Calculated properties

mBJ gives AlGa₃N₄ (P3m1) (biaxial ε_∥ = +1.2%, (0001) plane) a calculated smallest direct gap of 3.394 eV. Measurements on AlGa3N4 (alloy, P63mc) find a band gap of 3.95 eV (film, 106 nm, 300 K, spectroscopic ellipsometry).
HSE06 hybrid DFT gives Pd₂Ta₃ (I4/mmm) (biaxial ε_∥ = +2%, (001) plane) a density of states within about 0.2 eV of the Fermi level of 0.574 states/eV per atom and a mean in-plane stress, positive in tension of 5.548 GPa.
DFT (PBEsol) predicts that InSn2 (Fmmm) (remark: without LO-TO splitting) has a highest zone-center phonon of 98 cm-1.
r2SCAN+D3(BJ) predicts that ZrTi₂S₃Se₃ (P3m1) (under 2 GPa) has a calculated band gap of 0.0 eV.
MACE-MPA-0 (machine-learned potential) predicts that Sn₃Zr₅O₁₆ (P1) has a shear modulus (Hill average) of 86.47 GPa, a Young's modulus (Hill average) of 227.0 GPa, a highest zone-centre vibration of the computed cell of 723.5 cm⁻¹, an energy of mixing from ZrO2 and SnO2 in the Pbca structure of 23.60 meV/atom, a Poisson's ratio (Hill average) of 0.313 and a longitudinal speed of sound in a polycrystal of 7.074 km/s.
evGW0@r2SCAN gives TeSeO₆ (R3̄) (+2.4% strain applied along the [0001] axis) a calculated smallest direct gap of 2.785 eV.
DFT (PBEsol) predicts that InAuY₂ (P4/mmm) has a bulk modulus of 77 GPa.
PET-OMat-S+D3(BJ) (machine-learned potential) gives Cd3ZnSe4 (R3m) (at 3 GPa) a lowest optical phonon at the zone centre (negative if imaginary) of 20.51 cm⁻¹.
r2SCAN+D3(BJ) gives In₂MgSe₄ (I422) (remark: doubtful) a mean electronic relative permittivity of 8.193 and a long-wavelength refractive index (mean over directions) of 2.862.
DFT-LDA gives Sn₃Cd₃Se₂Te₄ (C2/m) a volume of 27 Å³/atom.
r2SCAN meta-GGA predicts that In₄PdNi (P4/mmm) has a density of 8.359 g/cm³, a mean distance to the nearest neighbour of 2.696 Å, a lattice constant a of 4.422 Å, a lattice constant c of 6.343 Å and a mean distance from the Pd site to its 8 nearest neighbours of 2.760 Å.
HSE06 hybrid DFT gives Pb₃ZnTe₄ (R3m) a volume of 42 Å³/atom.
PBEsol+D3 gives kesterite CdCu₂GeS₄ a volume of 19 Å³/atom. When CdCu2GeS4 (Pmn21) is measured, the volume is 19.85 Å³/atom (diffraction).
HSE06 hybrid DFT gives BaAuCuGe2 (I-4m2) a calculated band gap of 0.0 eV.
DFT-LDA gives Al₃YSc₂N₆ (P3m1) a calculated smallest direct gap of 1.247 eV.
r2SCAN meta-GGA predicts that CsK3Au2Bi2 (Pm) has a highest zone-centre vibration of the computed cell of 149.6 cm⁻¹ and an energy of mixing from Cs2AuBi and K2AuBi in the Cmcm structure of 9.453 meV/atom.
PET-MAD-S 1.6 (machine-learned potential) predicts that Nb2TaC3 (Immm) has a lowest optical phonon at the zone centre (negative if imaginary) of 56.81 cm⁻¹.
HSE06 hybrid DFT predicts that SnPb₃SeTe₃ (P4/mmm) (biaxial ε_∥ = +2%, (001) plane) has a calculated band gap of 0.3 eV.
N12 predicts that SnHg₂SiP₄ (I4̄) has a calculated band gap of 0.8 eV.
HISS gives La₄O (Pm3̄m) (biaxial ε_∥ = -0.8%, (110) plane) a volume of 29 Å³/atom.
SCAN+rVV10 predicts that AlNbTiC (P6̄m2) has a formation energy of -0.7 eV/atom.
PBEsol+U+D3(BJ) predicts that CuLi₅O₄ (C2/m) has a volume of 9 Å³/atom.
PET-OMat-S (machine-learned potential) gives GaPtNb (F4̄3m) a volume of 19 Å³/atom.
r2SCAN meta-GGA gives Cs₂TeI₄ (I4/mmm) a hole mass (harmonic mean over directions) of 4.454 m_e.